| Compound | Space group | Case | Method | Atomic volume [A^3/atom] | observed |
|---|---|---|---|---|---|
| aluminum arsenide AlAs | - | - | GFN1-xTB (tight binding) | 21.7 | volume 22.67 Å³/atom (diffraction) |
| monoclinic indium gallium aluminum oxide In2GaAlO6 | #8 | -2% isotropic strain within the (001) plane | SevenNet-l3i5+D3(BJ) (machine-learned potential) | 11.6 | - |
| orthorhombic PdGe | - | - | PET-OMat-S (machine-learned potential) | 16.6 | volume 15.75 Å³/atom (diffraction) |
| Ag2NiSn | Pmm2 | - | SevenNet-l3i5 (machine-learned potential) | 17.1 | - |
| trigonal Mo1 Nb1 S2 Se2 | #156 | ordered P3m1 structure with 40% unlike-atom pairs | LDA | 18.7 | - |
| BaMg2Bi2 | P-3m1 | -3% biaxial strain in the (0001) plane | r2SCAN+rVV10 | 32.5 | unstrained BaMg2Bi2 (P-3m1): volume 33.63 Å³/atom (diffraction) |
| GaB3As4 | Pmm2 | - | PBEsol | 15.7 | - |
| cubic diamond (C) | - | uniaxial strain ε = -2% along [001] | vdW-DF-cx | 5.6 | unstrained C (Fd-3m): volume 5.67 Å³/atom (313 K, diffraction) |